Calculations on the (11-20) surface of LiPt [P-6m2] (4.1 Å film) with MACE-MPA-0 (machine-learned potential) yield a surface formation energy of 1.51 J/m2.

With r2SCAN+SOC, we obtain for In substituting for Si (site 2 of 2) in VSiC2 [P3m1] (1 in 8) (remark: doubtful: the average over energy may be far from the value at the Fermi level itself, and can even change the other way) a density of states within about 0.4 eV of the Fermi energy of 0.368 states/eV per atom.

Calculations on a neutral H interstitial in IrO2 [P42/mnm] (24-atom cell, O-rich) with DFT (PBEsol) yield an energy of formation of 0.14 eV.

With DFT (PBEsol), we obtain for neutral $\mathrm{Va_{Si}}$ (next to 3 C) in trigonal CSi$_{3}$ [P3m1, #156] (36-atom supercell) an average nearest-neighbor outward relaxation at the defect site of 0.349 angstrom and a greatest distance moved by any host atom of 0.455 angstrom.

With DFT (PBEsol), we obtain for $\mathrm{Zn_{In}}$ (site 2 of 2) in tetragonal In$_{2}$BAlN$_{4}$ [I-4, #82] (1 in every 10 substituted) a cell parameter a of 4.548 angstrom, a cell length c of 8.484 angstrom, a mean dopant–neighbour distance over the 4 closest atoms of 2.106 angstrom and a per-atom volume change ΔV/V$_{0}$ of -1.227 %.

With DFT (PBE), we obtain for Al substituting for Sn in HfSnS2Se2 [C2] (1 in 5) a calculated width of the largest electronic gap close to E$_{F}$ of 0.639 eV and a calculated energy of the lowest unoccupied state relative to the highest occupied state of 0.476 eV.

Calculations on the (100) surface of FeB-type TiSi [Pnma] (6.5 Å film) with DFT (PBE) yield a surface formation energy of 2.29 J/m2.

With DFT (PBE), we obtain for the (111) surface of FeSi2 [Fm-3m] (6.2 Å film) (remark: doubtful) a magnetic moment per atom of 0.00 Bohr magnetons per atom.

Calculations on neutral $\mathrm{Va_{S}}$ (site 4 of 4) in orthorhombic VW$_{2}$NbS$_{8}$ [Pmm2, #25] (24-atom supercell) with hybrid DFT (HSE06) (remark: doubtful) yield a total magnetization of the cell of 1.918 μ_B.

With DFT (PBE), we obtain for a sheet of Ge4Te3Se an E$_{vac}$ − E$_{CBM}$ of 3.42 eV.

With DFT (LDA), we obtain for rhombohedral FeNiAs$_{4}$ [R-3m, #166] a density of states within about 0.2 eV of the Fermi energy of 0.600 states/eV per atom.

Calculations on orthorhombic GaAl$_{5}$As$_{5}$P [Pmm2, #25] with DFT (PBE) yield a P–neighbour distance averaged over the 4 closest atoms of 2.409 angstrom.

With DFT (PBEsol), we obtain for a (100)-oriented surface of tetragonal SnCuO$_{2}$ [P4/nmm, #129] (7.7 Å thick layer) a calculated electronic band gap of 0.00 eV.

With DFT (PBE), we obtain for $\mathrm{N_{C}}$ in rhombohedral PbGeCSi [R3m, #160] (doped with 14.3% nitrogen) a density of states within about 0.4 eV of the Fermi energy of 0.147 states/eV per atom.

With DFT (PBE), we obtain for Ti3InN4 [Pm-3m] a density of states within about 0.4 eV of the Fermi energy of 0.462 states/eV per atom.

Calculations on neutral $\mathrm{C_{i}}$ in rock-salt ScN (54-atom supercell) with optB88-vdW yield a total magnetization of the cell of 0.001 μ_B and a largest on-site spin moment of 0.000 μ_B.

Calculations on a (001)-oriented surface of B1 PbSe (15.5 Å thick layer) with DFT (PBE) yield an ionisation energy of 4.54 eV.

Calculations on the (11-20) surface of wurtzite InSb [P63mc] (7.0 Å film) with DFT (LDA) yield an ionisation energy of 5.09 eV. Experiment gives InSb (F-43m) an ionisation energy of 4.77 eV (photothreshold).

With DFT (LDA), we obtain for a two-dimensional (2D) nanosheet of rhombohedral C [R-3m, #166] (4L) a work function Φ of 4.57 eV. Experimentally, C (graphene, P63/mmc) has a work function of 4.6 eV (monolayer).

Calculations on a (11-20)-oriented surface of rhombohedral Pb$_{5}$SSe$_{2}$Te$_{2}$ [R3m, #160] (4.4 Å thick layer) with DFT (PBEsol) yield a surface formation energy of 0.26 J/m2.

With DFT (PBEsol), we obtain for a neutral O vacancy (2-fold site) in grattarolaite (Fe3PO7) [R3m] (33-atom cell) (remark: not the ground state) a total magnetization of the cell of 43 μ_B and a largest on-site spin moment of 4.013 μ_B.

Calculations on a (11-20)-oriented surface of rhombohedral In$_{2}$GaAl$_{2}$P$_{5}$ [R3m, #160] (6.0 Å thick layer) with LAK (remark: doubtful: it includes the strain energy of another functional's geometry) yield a surface formation energy of 0.89 J/m2.

With HSE06@PBE, we obtain for $\mathrm{In_{Ga}}$ (site 2 of 2) in orthorhombic ordered Ga$_{0.75}$Al$_{0.25}$P [Amm2, #38] (1 in every 12 substituted) a calculated width of the largest electronic gap close to E$_{F}$ of 2.194 eV and a calculated energy of the lowest unoccupied state relative to the highest occupied state of 2.194 eV.

With PBE+D4, we obtain for GaAl3N4 [P3m1] a calculated electronic band gap of 3.44 eV. Measurements on Al0.75Ga0.25N (alloy, wurtzite, P63mc) find a band gap of 5.25 eV (film, 300 K, deep-UV photoluminescence).

With DFT (PBEsol), we obtain for monoclinic Al$_{4}$N$_{3}$F$_{3}$ [C2, #5] a m$_{e}$* of 0.35 m₀.

With WC, we obtain for the (11-20) surface of In2CTe [R3m] (7.9 Å film) an E$_{vac}$ − E$_{CBM}$ of 4.05 eV.

Calculations on monoclinic ordered Mg$_{0.2}$Zn$_{0.8}$O [C2/m, #12] with DFT (LDA) (remark: doubtful: it includes the strain energy of another functional's geometry) yield a formation energy per atom of -2.00 eV/atom.

With SCAN, we obtain for $\mathrm{Sb_{Si}}$ (site 5 of 5) in hexagonal CSi$_{5}$ [P-6m2, #187] (1 in every 30 substituted) (remark: doubtful: it includes the strain energy of another functional's geometry) a substitution energy of 1.55 eV.

With DFT (PBEsol), we obtain for rhombohedral ordered Sn$_{0.5}$Si$_{0.5}$C [R3m, #160] a cell volume per atom of 13.0 Å^3/atom.

Calculations on $\mathrm{Pb_{Bi}}$ in cubic CsBi$_{2}$ [Fd-3m, #227] (1 in every 16 substituted) with DFT (LDA) yield a density of states within about 0.4 eV of the Fermi energy of 0.466 states/eV per atom.

Calculations on trigonal Ga$_{2}$AlP$_{2}$As [P3m1, #156] with PBE+SOC yield a calculated minimum vertical band gap of 1.321 eV.

With PBE+D4, we obtain for a (010)-oriented surface of orthorhombic Au$_{2}$S$_{3}$ [Fdd2, #43] (3.5 Å thick layer) a calculated minimum vertical band gap of 1.974 eV.